Simulation summary

When hexagonal OZr3 [No. 182] is calculated with r²SCAN, the width of the hyperbolic range of photon energy is 0.00 eV, the chroma C* is 3, the lightness L* is 77.9, the redness a* is -3, the yellowness b* is 0.0 and the least plasma energy over polarisations is 1.86 eV.

We ran r²SCAN on Ag2MgGeTe4 [I-42m] and found that its volume is 32.0 Å³/atom.

When trigonal Cl6Li2Th [No. 162] is calculated with r²SCAN, the formation energy is -2.29 eV/atom.

We ran r²SCAN on monoclinic Al2Cu2S3Se [No. 5] and found that its density is 3.87 g/cm³, its energy above competing phases is 5 meV/atom and its cohesive energy is 4.21 eV/atom.

We ran r²SCAN on Th2NiIr [P21/m] and found that its volume is 22.7 Å³/atom.

We ran r²SCAN on tetragonal B2ReTi2 [No. 127] and found that its phonon-limited resistivity at 300 K along the best direction is 6.38 μΩ cm.

We ran r²SCAN on the orthorhombic GeHoSi(111) surface [No. 63] and found that its surface energy is 0.84 J/m2.

When NiGeO3 [R-3] (temperature: 300) is calculated with Boltzmann equation in r2SCAN+U, the mean width of the phonons, as a share of their frequency, in r2SCAN+U at 300 K is 1.2 %.

We ran r²SCAN on the monoclinic CNY4(100) surface [No. 12] and found that its surface energy is 1.04 J/m2.

We ran r²SCAN on orthorhombic O20Sn9Ti [No. 65] and found that its volume is 11.9 Å³/atom.

We ran r2SCAN+U on CaMnO3 [R-3] and found that its bulk modulus is 150 GPa. In the lab, CaMnO3 (orthorhombic perovskite, Pnma) shows a bulk modulus of 195 GPa (300 K, synchrotron powder XRD in diamond anvil cell).

When monoclinic AgF4OV [No. 14] is calculated with the Bethe-Salpeter equation for an X-ray absorption spectrum (on r2SCAN's bands), the cross-section at the first peak of the O K edge by the Bethe-Salpeter equation is 4.76 Mb.

We ran r2SCAN+rVV10 on rhombohedral GeSbTe3 [No. 148] and found that its bulk modulus is 25 GPa.

When CsCl-type MgRh is calculated with r²SCAN, the formation energy is -0.48 eV/atom.

We ran HSE06 on trigonal Cu2GaInO4 [No. 164] and found that its computed least direct gap is 3.02 eV.

We ran G₀W₀@r2SCAN, with spin-orbit coupling where it matters, averaged at 300 K, over all directions on tetragonal O6Sn2Ti [No. 136] and found that its mean electron mass by G0W0 is 1.046 mₑ.

When Na4GaAl2Si3O12Br [Cc] is calculated with r²SCAN, the bulk modulus is 60 GPa.

When the half-Heusler PtSbSc(111) surface [No. 216] is calculated with r²SCAN (remark: may be polar), the surface energy is 1.54 J/m2.

We ran r2SCAN+rVV10 on tetragonal Cd4S2SeTe [No. 121] and found that its volume is 28.1 Å³/atom.

We ran r²SCAN on rhombohedral B2O6Sr3 [No. 167] (remark: without LO-TO splitting) and found that its highest zone-center phonon is 1238 cm-1.

We ran PBEsol on cubic InN4Nb3 [No. 221] and found that its formation energy is -0.59 eV/atom.

When monoclinic Hf2N4Zr [No. 12] is calculated with HSE06, the computed band gap is 1.83 eV.

We ran r²SCAN on cubic ordered InSb0.125As0.875 [No. 216] (temperature: 300, grain: 2) and found that its share of the heat-carrying phonons' scattering that is by four-phonon collisions at 300 K by the Boltzmann equation in r2SCAN is 17.0 % and its free path beyond which half of the heat is carried at 300 K by the Boltzmann equation in r2SCAN is 335.7 nm.

When monoclinic O5Te2 [No. 4] is calculated with strained cells' levels (r2SCAN, without spin-orbit coupling), the electrons' deformation potential is 5.2 eV.